First-principles data

According to DFT-r2SCAN, Re3Ga [Pm-3n, No. 223] has a D_calc of 17.88 g/cm3, an average nearest-neighbor distance of 2.515 Å, a unit-cell edge length a of 4.887 Å and an average distance from the Re site to its 14 nearest neighbors of 2.840 Å. According to DFT-PBEsol, AgPt [P-3m1, No. 164] has a D_calc of 16.07 g/cm3, an average nearest-neighbor distance of 2.768 Å, a unit-cell edge length a of 2.768 Å, a length of lattice vector c of 9.431 Å and an average distance from the Pt site to its 12 nearest neighbors of 2.804 Å. At the DFT-PBEsol level, GaBP2 [P3m1] shows a D_calc of 3.803 g/cm3, an average nearest-neighbor distance of 2.074 Å, a unit-cell edge length a of 3.487 Å, a length of lattice vector c of 5.907 Å and an average distance from the B site to its 4 nearest neighbors of 2.070 Å. At the DFT-PBEsol level, Ta2Mo3 [R-3m] shows a D_calc of 13.35 g/cm3, an average nearest-neighbor distance of 2.724 Å, a unit-cell edge length a of 4.488 Å, a length of lattice vector c of 13.89 Å and an average distance from the Ta site to its 14 nearest neighbors of 2.941 Å. According to DFT-PBEsol, HfPd2 [I4/mmm] has a D_calc of 13.20 g/cm3, an average nearest-neighbor distance of 2.767 Å, a unit-cell edge length a of 3.381 Å, a length of lattice vector c of 8.616 Å and an average distance from the Hf site to its 10 nearest neighbors of 2.796 Å. Experiment gives it a = 3.4 Å (MoSi2 type). According to DFT-PBEsol, HfZrN2 [P4/mmm] has a D_calc of 10.69 g/cm3, an average nearest-neighbor distance of 2.261 Å, a mean bond length at the Zr site for 6-fold coordination of 2.261 Å and a mean bond length at the Hf site for 6-fold coordination of 2.261 Å. According to DFT-r2SCAN, Mg2FeCl6 [Fm-3m, No. 225] has a D_calc of 2.671 g/cm3, an average nearest-neighbor distance of 2.542 Å, a unit-cell edge length a of 9.239 Å and an avg. 1NN shell distance (Cl site) of 2.334 Å. At the DFT-PBEsol level, rock-salt HfN shows a D_calc of 14.02 g/cm3, an average nearest-neighbor distance of 2.251 Å, a unit-cell edge length a of 4.502 Å and an average distance from the Hf site to its 6 nearest neighbors of 2.251 Å. Measurements on it find a density of 13.84 g/cm³ (cubic, theoretical) and a = 4.53 Å (cF8, powder, made by milling Hf in nitrogen). At the DFT-PBEsol level, fcc Ca [Fm-3m] shows a D_calc of 1.638 g/cm3, an average nearest-neighbor distance of 3.858 Å, a unit-cell edge length a of 5.457 Å and an average distance from the Ca site to its 12 nearest neighbors of 3.858 Å. As measured, Ca (Fm-3m) has a density of 1550 kg/m³, or 1.55 g/cm³ (α fcc, 298 K) and a = 5.57 Å. According to DFT-PBEsol, RbScS2 [R-3m, No. 166] has a D_calc of 3.442 g/cm3, an average nearest-neighbor distance of 2.753 Å, a unit-cell edge length a of 3.805 Å, a length of lattice vector c of 22.45 Å and an average distance from the Sc site to its 6 nearest neighbors of 2.596 Å. In experiments on it, a = 3.83 Å (single crystal, single-crystal X-ray diffraction). According to DFT-PBEsol, TiNbCN [P4/mmm, No. 123] has a D_calc of 6.790 g/cm3, an average nearest-neighbor distance of 2.168 Å, a unit-cell edge length a of 3.067 Å, a length of lattice vector c of 4.336 Å and an average distance from the Nb site to its 6 nearest neighbors of 2.169 Å. At the DFT-PBEsol level, HfVB2 [P4/mmm, No. 123] shows a D_calc of 8.956 g/cm3, an average nearest-neighbor distance of 2.258 Å, a unit-cell edge length a of 3.210 Å, a length of lattice vector c of 4.516 Å and an average distance from the B site to its 6 nearest neighbors of 2.266 Å.